First-principles data

[r²SCAN] ZnBeTe2 (zinc beryllium telluride) (space group Pca21): bulk modulus K = 54 GPa
[r²SCAN] Fe2Ru2AlSi3 (space group Pn-3m): bulk modulus K = 260 GPa
[r²SCAN+U+rVV10] MnV5Cl12 (manganese vanadium chloride) (space group C2/m): bulk modulus K = 25 GPa
[r²SCAN+rVV10] GeSe (space group R-3m): bulk modulus K = 32 GPa; vs measured: GeSe (Pnma): bulk modulus 37.9 GPa
[r²SCAN] BiScSe3 (bismuth scandium selenide) (space group R3m): bulk modulus K = 26 GPa
[r²SCAN] CsRbHfWO3(BO3)2 (space group Pna21): bulk modulus K = 144 GPa
[r²SCAN] SrRu2O6 (strontium ruthenium oxide) (space group P-31m): bulk modulus K = 104 GPa
[r²SCAN] Li3B4C4 (space group P2/m): bulk modulus K = 134 GPa
[r²SCAN+U] Al2MoO6 (aluminum molybdenum oxide) (space group P42/mnm): bulk modulus K = 235 GPa
[r²SCAN+rVV10] W2MoS6 (tungsten molybdenum sulfide) (space group P63/mcm): bulk modulus K = 57 GPa
[r²SCAN] Zr9O2N4 (space group P-3c1): bulk modulus K = 199 GPa
[r²SCAN+rVV10] patronite VS4 (space group C2/c): bulk modulus K = 22 GPa